With HSE06, we obtain for Cs2CaCu2Cl6 in #12 a computed band gap of 4.3 eV. With HSE06, we obtain for GeIrS in #14 a computed band gap of 1.5 eV. With r²SCAN, we obtain for V7B4C4 in Immm a computed band gap of 0.0 eV. With HSE06, we obtain for Zn3As2 in P42/nmc a computed band gap of 0.6 eV. Experimentally, Zn3As2 (I41/acd) has a band gap of 1.0 eV. With HSE06, we obtain for LiSbAt4 in #12 a computed band gap of 1.4 eV. With HSE06, we obtain for Li2UPuN4 in #119 a computed band gap of 2.0 eV. Calculations on K3Sr2BiO6 in #12 with HSE06 yield a computed band gap of 3.1 eV. With r2SCAN+U, we obtain for Fr2TlVF6 in #166 a computed band gap of 1.9 eV. With r²SCAN, we obtain for Zr4NiPd in #65 a computed band gap of 0.0 eV. With HSE06, we obtain for NaTbSeS in #160 (remark: 4f levels left out) a computed band gap of 2.8 eV. With HSE06, we obtain for AuRh2S4 in #227 a computed band gap of 0.0 eV. With HSE06, we obtain for Y2Au4ZnSi3 in #115 a computed band gap of 0.0 eV. With HSE06, we obtain for Mg2NiI6 in #162 a computed band gap of 2.9 eV. Calculations on Tl2SrVCl6 in #148 with HSE06 yield a computed band gap of 3.5 eV. Calculations on RbGe3P3 in #26 with HSE06 yield a computed band gap of 1.8 eV. Calculations on W3MoSe4S4 in #187 with HSE06 yield a computed band gap of 1.2 eV. With HSE06, we obtain for Ca2CeH8 in #71 a computed band gap of 2.1 eV. With r2SCAN+rVV10, we obtain for FrRuCl6 in R-3m a computed band gap of 0.7 eV. With HSE06, we obtain for In2Se3 in C2/m a computed band gap of 0.9 eV. In the lab, In2Se3 (phase not stated) shows a band gap of 1.3 eV. Calculations on ZrCu2P2 in Cmcm with r²SCAN yield a computed band gap of 0.0 eV. Calculations on Tl2MgSnSe4 in #121 with HSE06 yield a computed band gap of 1.1 eV. With r²SCAN, we obtain for Zr2In3 in #43 a computed band gap of 0.0 eV. Calculations on HgH2F5 in #1 with HSE06 yield a computed band gap of 2.3 eV. Calculations on RbInTe2 in I4/mcm with HSE06 yield a computed band gap of 1.8 eV.